Simulation summary

Within RPBE, IrW15C16 [Fmm2] (compare: mixture) is found to have a volume calculated with the RPBE functional of 10.62 Å3/atom and an E_form (GGA-RPBE) of -0.035 eV per atom.
Within RPBE, Ta2YN4 [Cmcm] (compare: mixture) is found to have a volume calculated with the RPBE functional of 12.01 Å3/atom and an E_form (GGA-RPBE) of -1.146 eV per atom.
Within RPBE, Bi2Ag2La [Cmcm] (compare: mixture) is found to have a volume calculated with the RPBE functional of 27.58 Å3/atom and an E_form (GGA-RPBE) of -0.443 eV per atom.
Within RPBE, MoSc2 [P4/nmm] (compare: elements) is found to have a volume calculated with the RPBE functional of 21.94 Å3/atom, an E_form (GGA-RPBE) of 0.029 eV per atom and a RPBE max. site moment of 0.29 Bohr magnetons.
InRu15B24 [P3m1] (compare: mixture) was studied in RPBE, where its volume calculated with the RPBE functional equals 9.79 Å3/atom and its E_form (GGA-RPBE) equals -0.202 eV per atom.
Within RPBE, HfSc [P-6m2] (compare: elements) is found to have a volume calculated with the RPBE functional of 23.93 Å3/atom, an E_form (GGA-RPBE) of 0.016 eV per atom and a RPBE max. site moment of 0.00 Bohr magnetons.
In experiments on Nb4N5 (I4/m), the volume is 11.28 Å³/atom (diffraction). Nb4N5 [I4/m] (compare: elements) was studied in RPBE, where its volume calculated with the RPBE functional equals 11.49 Å3/atom and its E_form (GGA-RPBE) equals -0.875 eV per atom.
In experiments on Zr3GeO8 (I-42m), the volume is 10.91 Å³/atom (diffraction). Within RPBE, Zr3GeO8 [I-42m] (compare: mixture) is found to have a volume calculated with the RPBE functional of 11.50 Å3/atom and an E_form (GGA-RPBE) of -2.767 eV per atom.
Within RPBE, Ni2Si3 [P63/mmc] (compare: mixture) is found to have a volume calculated with the RPBE functional of 13.44 Å3/atom and an E_form (GGA-RPBE) of -0.358 eV per atom.
Pb3As2 [R-3m] (compare: elements) was studied in RPBE, where its volume calculated with the RPBE functional equals 32.11 Å3/atom and its E_form (GGA-RPBE) equals -0.030 eV per atom.
Ti8GeSi7 [P-1] (compare: mixture) was studied in RPBE, where its volume calculated with the RPBE functional equals 15.40 Å3/atom and its E_form (GGA-RPBE) equals -0.712 eV per atom.
Within RPBE, InGe6Te8 [R-3] (compare: mixture) is found to have a volume calculated with the RPBE functional of 47.45 Å3/atom and an E_form (GGA-RPBE) of -0.074 eV per atom.
Within RPBE, Co2Mg3Nd4 [P2/m] (compare: elements) (remark: 4f levels left out) is found to have a volume calculated with the RPBE functional of 26.67 Å3/atom and an E_form (GGA-RPBE) of -0.101 eV per atom.
Within RPBE, RhMoP [Pnma] (compare: mixture) is found to have a volume calculated with the RPBE functional of 13.95 Å3/atom and an E_form (GGA-RPBE) of -0.579 eV per atom.
Within RPBE, GaMg16Ra2 [R3m] (compare: mixture) is found to have a volume calculated with the RPBE functional of 27.85 Å3/atom and an E_form (GGA-RPBE) of -0.042 eV per atom.